r2SCAN+D4 predicts that 1T'-TaTe2 (C2/m) has an average surface energy γ_avg of the Wulff particle of 0.31 J/m^2, a largest {hkl} Wulff area fraction of 50 %, a flatness of the Wulff construction of 2.53, an elongation of the Wulff polyhedron of 1.04, a sphericity of the Wulff shape of 0.77 and an energy of formation of a 5 nm nanocrystal of -0.350 eV atom⁻¹. Experiment gives Al2RhLi (Fm-3m) a volume of 13.35 Å³/atom (diffraction). r²SCAN gives Al2RhLi (Cmcm) a volume per atom of 13.5 Å³/atom.